[MACE-MPA-0 (machine-learned potential)] TiVFe2 [P4/mmm], -1% biaxial strain in the (001) plane: energy relative to the unstrained cell = 1.977 meV/atom, mean in-plane stress, positive in tension = -2.574 GPa
[PBEsol] Hf2TaS2Se4, atomically thin sheet, +1.5% biaxial strain in its plane: density of states within about 0.2 eV of the Fermi level = 0.329 states/eV per atom, energy relative to the unstrained cell = 4.764 meV/atom, mean in-plane stress, positive in tension = 1.357 N/m
[PET-OMat-S (machine-learned potential)] ordered W0.5Mo0.5N [P63/mmc] (remark: without LO-TO splitting): highest zone-center phonon = 582 cm-1
[MACE-MPA-0+D3(BJ) (machine-learned potential)] ordered K3Ta0.5Nb0.5O8 [C2], -1% biaxial strain in the (001) plane: energy relative to the unstrained cell = 0.614 meV/atom, mean in-plane stress, positive in tension = -0.639 GPa
[PBE] cubic zirconium dioxide, at 7.5 GPa: volume = 10.8 Å³/atom [experimental value: ZrO2 (Fm-3m) at ambient pressure: volume = 11.34 Å³/atom (diffraction)]
[PBEsol] ZrGeSi2O8 [Pm]: formation energy = -2.57 eV/atom
[rev-vdW-DF2] C [Fmmm], -1% uniaxial strain along [100]: lattice constant a = 2.442 Å, lattice constant b = 4.277 Å, lattice constant c = 6.676 Å, density = 2.288 g/cm³, mean distance to the nearest neighbour = 1.415 Å, shortest distance from C to its first shell of neighbours = 1.415 Å [experimental value: C (Fmmm): a = 2.456, b = 4.254, c = 6.696 Å (diffraction, on the paper's own axes); unstrained C (graphite, P63/mmc): density = 2.25 g/cm³ (fibre)]
[r2SCAN+rVV10] Pb2SSe [P4/nmm]: calculated band gap = 0.58 eV [experimental value: PbS0.5Se0.5 (alloy, Fm-3m): band gap = 0.33 eV (300 K)]
[WC] beta-BiPd, +1.5% uniaxial strain along [100], other dimensions held: density of states within about 0.4 eV of the Fermi level = 0.479 states/eV per atom
[PBEsol] TlAlTi2S6 [Pmm2] (remark: doubtful): electron effective mass = 0.89 m_e
[PBE] MoTeO6 [Pmn21], +2% biaxial strain in the (010) plane, other dimensions held (remark: doubtful): density of states within about 0.4 eV of the Fermi level = 0.207 states/eV per atom
[PBE] ordered Hf0.5Zr0.5SiO4 [I-4m2], +3% biaxial strain in the (001) plane, other dimensions held: calculated smallest direct gap = 4.897 eV
[PET-OMat-S+D3(BJ) (machine-learned potential)] Cs2Cd3P2Se [P6/mmm]: lowest optical phonon at the zone centre (negative if imaginary) = -100.2 cm⁻¹
[PET-OMAD-S (machine-learned potential)] ordered In0.25Al0.75As [P-43m], +2.25% uniaxial strain along [001]: energy relative to the unstrained cell = 2.266 meV/atom, uniaxial stress, positive in tension = 1.370 GPa
[PBEsol] TiSi2NbC4 [P3m1], -0.8% biaxial strain in the (0001) plane: lattice constant a = 3.154 Å, lattice constant c = 10.89 Å, density = 4.338 g/cm³, mean distance to the nearest neighbour = 1.932 Å, shortest distance from Nb to its first shell of neighbours = 2.039 Å, longest distance from Nb to its first shell of neighbours = 2.134 Å
[optB88-vdW] 1T-platinum diselenide (remark: without LO-TO splitting): highest zone-center phonon = 213 cm-1
[EAM (force field)] PtCoCu2 [R3m]: shear modulus (Hill average) = 45.10 GPa, Young's modulus (Hill average) = 122.5 GPa, elastic constant C11 = 226.4 GPa, elastic constant C12 = 117.8 GPa, elastic constant C13 = 92.54 GPa, elastic constant C33 = 239.8 GPa
[MACE-MPA-0 (machine-learned potential)] InGa2As2Sb [P3m1], -1% biaxial strain in the (10-10) plane: volume = 27.5 Å³/atom
[non-SCC DFTB (tight binding)] β-silicon nitride [P63/m], -1.2% biaxial strain in the (0001) plane (remark: without LO-TO splitting): highest zone-center phonon = 1195 cm-1 [experimental value: unstrained Si3N4 (beta, P63/m): highest zone-centre phonon = 1045 cm⁻¹ (ceramic, 300 K, micro-Raman)]
[vdW-DF-cx] TaW2SnSe3S5 [P3m1], +2.4% biaxial strain in the (0001) plane (remark: doubtful: the result may owe much to the strain of another method's geometry): density of states within about 0.4 eV of the Fermi level = 0.313 states/eV per atom
[PBEsol] ordered Fe2As0.5P0.5 [P4mm], -2.4% biaxial strain in the (001) plane: magnetic moment = 0.00 μB/atom
[PBEsol] Cr3B4 [Immm], +4.5% biaxial strain in the (100) plane: lattice constant a = 2.807 Å, lattice constant b = 3.055 Å, lattice constant c = 13.52 Å, density = 5.707 g/cm³, mean distance to the nearest neighbour = 1.966 Å, shortest distance from B to its first shell of neighbours = 1.789 Å [experimental value: Cr3B4 (Immm): a = 2.949, b = 2.992 Å (powder, X-ray diffraction, on the paper's own axes); unstrained Cr3B4 (D7b, orthorhombic, Immm): density = 5.8 g/cm³ (calculated from the unit cell)]
[PBE] NbZn2 [Fd-3m] (remark: without LO-TO splitting): highest zone-center phonon = 322 cm-1
[PBE+D3(BJ)] Se [P3221], at 4.5 GPa: enthalpy relative to the C2/m structure = -57.91 meV/atom
[r2SCAN] HfNiSi4 [P2/c], at 12 GPa: volume = 13.0 Å³/atom
[r2SCAN+rVV10] GaP [P63/mmc], at 1.5 GPa: calculated band gap = 0.38 eV [experimental value: GaP (phase not stated) at ambient pressure: band gap = 2.2 eV (indirect (apparently), absorption edge, optical absorption)]
[r2SCAN] HgIn [R-3m], +1.2% biaxial strain in the (0001) plane: density of states within about 0.2 eV of the Fermi level = 0.429 states/eV per atom, mean Fermi velocity = 12.73 10⁵ m/s
[HSE06@PBE] ordered BiSbTe1.5Se1.5, atomically thin sheet, -1.6% biaxial strain in its plane: ionization potential = 5.32 eV
[PET-OMat-S (machine-learned potential)] Ti2PN [P4/mmm]: elastic constant C44 = 64.45 GPa, Poisson's ratio (Hill average) = 0.282, longitudinal speed of sound in a polycrystal = 8.153 km/s, transverse speed of sound in a polycrystal = 4.489 km/s, elastic Debye temperature = 638.0 K
[PBEsol] Hg7S4Se3 [R3m]: volume = 27.0 Å³/atom
[PBEsol] ordered IrNiSi0.5Ge1.5 [Pm] (remark: doubtful: the k-mesh, or the interpolation on it, may be too coarse): density of states within about 0.2 eV of the Fermi level = 0.318 states/eV per atom
[PBEsol] CdTiH3F3 [Pmmm], -1.2% uniaxial strain along [010]: magnetic moment = 0.05 μB/atom